r²SCAN run on cobalt arsenide sulfide (CoAsS) (space group Pmn2_1) finished: calculated direct gap E_g^dir = 1.05 eV
r²SCAN run on double perovskite Sr2GdRuO6 finished: volume per atom = 14 Å^3/atom
r²SCAN run on BaHf(BO3)2 (space group R-3c) finished: volume per atom = 13 Å^3/atom [measured: BaHf(BO3)2 (R3c): volume = 13.00 Å³/atom (295 K, diffraction)]
r²SCAN run on Ti5NbC5(101) (space group C2/m) finished: surface energy per unit area = 1.9 J/m^2
r²SCAN run on HfVW(100) (space group Imma) finished: surface energy per unit area = 2.9 J/m^2
r²SCAN run on LaNi2GeH (space group Cmcm) finished: ΔH_f = -0.6 eV/atom
HSE06 run on orthorhombic perovskite caesium calcium iodide finished: calculated direct gap E_g^dir = 4.68 eV
r²SCAN run on ordered Ga0.25Al0.75N (space group Pm) finished: volume per atom = 11 Å^3/atom
HSE06 run on anti-Ruddlesden-Popper Sr4Sb2O finished: calculated direct gap E_g^dir = 1.71 eV
r²SCAN run on Heusler Ni2TaAl finished: volume per atom = 13 Å^3/atom
r²SCAN run on MnFeP2 (space group Pmc2_1) finished: ΔH_f = -0.5 eV/atom
r²SCAN run on Co (space group Fm-3m), (110) surface finished: surface energy per unit area = 2.8 J/m^2 [measured: Co (Fm-3m): mean surface energy = 1.95 J/m² (solid at melting point)]
r²SCAN run on dilithium metasilicate (Li2SiO3) (space group Cmc2_1) finished: ΔH_f = -2.7 eV/atom [measured: formation enthalpy = -1649.5 kJ/mol (orthorhombic, 298.15 K)]
an optimally tuned hybrid (PBE-based) run on Rb2LiVS4 (space group Fddd) finished: tuned fraction of short-range exact exchange = 27.0 %, Wannier function spread (tuning orbital) = 2.16 Å²
r²SCAN run on ScAsTe (space group P4/nmm) (remark: the crystal is unstable) finished: energy liberated on incorporation of O2 = 9.49 eV per molecule
derived from the RPA on the volume (on r²SCAN's orbitals) run on HfMoSi (space group Pnma) finished: density calculated in the random-phase approximation = 10.24 g cm⁻³
r²SCAN run on Ti3VSe6 (space group R-3) (remark: the magnetic order is undecided) finished: largest atomic magnetic moment = 2.14 Bohr magnetons, net magnetization = 0.06 T, magnitude of the spin polarization at the Fermi level = 84 %
r²SCAN run on Cu2MnAl Heusler alloy (space group Fm-3m) finished: ρ = 6.74 g cm⁻³, energy above the convex hull of competing phases = -5 meV/atom, E_coh = 3.88 eV/atom, density of states at the Fermi level = 0.30 per eV per atom [measured: density = 6.55 g/cm³ (bcc, 298 K)]
HSE06 run on wolframite-type MgMoO4 (space group P2/c) finished: calculated E_g = 4.0 eV [measured: MgMoO4 (C2/m): band gap = 4.97 eV (single crystal, optical absorption edge)]
HSE06 run on PrAsTe (space group Pnma) (remark: 4f levels left out) finished: calculated direct gap E_g^dir = 0.50 eV
r²SCAN run on Sm3Co2Ge4(20-1) (space group C2/m) finished: workfunction = 3.0 eV
AFQMC on cohesion (with the RPA's size correction) run on antifluorite K2O (space group Fm-3m) finished: AFQMC cohesive energy = 2.66 eV/atom, relative correlation contribution to the cohesive energy = 56.7 % [measured: cohesive energy = 789 kJ/mol, or 2.7258 eV per atom (atomization enthalpy from thermochemical formation enthalpies)]
derived from AFQMC on cohesion (with the RPA's size correction) run on ordered Rb0.5K0.5S (space group P-62m) finished: cohesive energy gain due to electron correlation = 1.22 eV/atom
r²SCAN run on TbMg2 Laves phase(0001) finished: surface energy per unit area = 1.0 J/m^2
the RPA on the volume (on r²SCAN's orbitals) run on AgSn2Te3 (space group Immm) finished: volume in the random-phase approximation = 28.42 Å^3/atom
r²SCAN run on Ba2FeO4 (space group P2_1/c) finished: largest atomic magnetic moment = 2.79 Bohr magnetons, net magnetization = 0.00 T, energy of the lowest non-ferromagnetic order relative to the ferromagnetic state = -9 meV per magnetic atom
r²SCAN+DMFT at 600 K with a fixed double counting, paramagnetic run on CuAl2-type Ta2Ni (space group I4/mcm) finished: gap in the paramagnetic DMFT spectral function = 0.0 eV, m*/m_band (DMFT) = 1.04, DMFT Sommerfeld coefficient C_el/T per formula unit = 7.1 mJ/(mol K²), maximum root-mean-square z component of the instantaneous local moment in DMFT = 1.06 Bohr magnetons, largest long-lived local moment of the paramagnet along a single axis from dynamical mean-field theory = 0.04 Bohr magnetons [measured: band gap = 0 eV (C16, a metal, no gap)]
r²SCAN run on MnFe2B4 (space group Immm) finished: ρ = 6.28 g cm⁻³, energy above the convex hull of competing phases = 31 meV/atom, E_coh = 5.61 eV/atom, density of states at the Fermi level = 0.26 per eV per atom
HSE06 run on Ag2B2TeSe3 (space group C2) finished: calculated E_g = 2.2 eV
HSE06 run on Bi2Mg4O9 (space group P-3c1) finished: calculated direct gap E_g^dir = 2.85 eV
r²SCAN run on ordered Ba0.75Ca0.25O(011) (space group Amm2) (remark: may be polar) finished: surface energy per unit area = 0.5 J/m^2
r²SCAN run on Fe4Ni15Zn (space group P4/mmm) finished: compression modulus = 207 GPa